At the MN12-SX level, C6H6 (space group Pbca) (+2.25% biaxial strain in the (010) plane) shows a theoretical direct gap Eg,dir of 5.333 eV. As measured, unstrained C6H6 (Pbca) has a band gap of 8.0 eV (upper end of the quoted range of measured gaps). According to GAM, Hf4InGe (space group Cmmm) has a N(E) within ~0.2 eV of EF of 0.516 states/eV per atom. According to WC, Pb2HgSnTe4 (space group P2/m) has a theoretical E_gap of 0.0 eV. According to PET-OMAD-S (machine-learned potential), Pb2MgSnTe4 (space group R3m, rhombohedral) (remark: without LO-TO splitting) has an ω_max(Γ) of 202 cm^-1.